Computed values

formula & space group & system & functional & remark & result & experiment \\
\hline
MoCoP$_2$ & P-3m1 & - & DFT-PBE & - & crystallographic density D$_x$ 6.802 g cm⁻³; average nearest-neighbor distance 2.312 Å; cell length a 3.303 Å; cell parameter along the c axis 5.603 Å; average distance from the Co site to its 6 nearest neighbors 2.252 Å & - \\
CoAl$_3$ & P4/mmm & +1.2% [100] uniaxial strain & EAM (force field) & without LO-TO splitting & highest phonon wavenumber at q = 0 (without LO–TO splitting) 299 cm⁻¹ & - \\
InScMn$_2$O$_6$ & P-3m1 & in the ferromagnetic phase & DFT (LDA) & - & DOS near E$_F$ (about ±0.2 eV) 0.155 states/eV per atom; spin polarization P close to the Fermi level -34.89 %; largest local spin magnetic moment μ$_{spin}$ 3.052 Bohr magnetons & - \\
LuHg & Pm-3m & lattice parameters set to LuAu values & MACE-MPA-0 (machine-learned potential) & - & longitudinal sound speed in the polycrystalline material 3.253 km s⁻¹; transverse sound velocity v$_t$ of the polycrystalline aggregate 1.551 km s⁻¹; elastic Debye temperature θ$_D$ 185.2 K & - \\
SrPbRu$_2$O$_6$ & I-42m & biaxially strained by +1.6% in the (100) plane & MACE-MPA-0 (machine-learned potential) & - & total energy per atom referenced to zero strain 4.181 meV/atom; average of the two in-plane principal stresses (tension taken as positive) 3.273 GPa & - \\
PbZnBiCl & P-6m2 & biaxially strained by -2% in the (0001) plane & rev-vdW-DF2 & - & cell length a 3.446 Å; cell parameter along the c axis 20.86 Å; crystallographic density D$_x$ 8.002 g cm⁻³; average nearest-neighbor distance 2.866 Å; minimum distance from Zn to its nearest neighbors 2.331 Å; longest Zn bond length in the first coordination shell 2.437 Å & - \\
double perovskite Ba$_2$MnMoO$_6$ & Fm-3m & - & DFT-PBE & - & volume 13.8 A^3/atom & volume = 13.69 Å³/atom (diffraction) \\
zinc-blende GaBi & - & +1.6% axial strain along [001] at fixed cross-section & PBEsol+D3(BJ) & - & total energy per atom referenced to zero strain 1.456 meV/atom; applied uniaxial stress (σ > 0 for tension) 1.033 GPa & - \\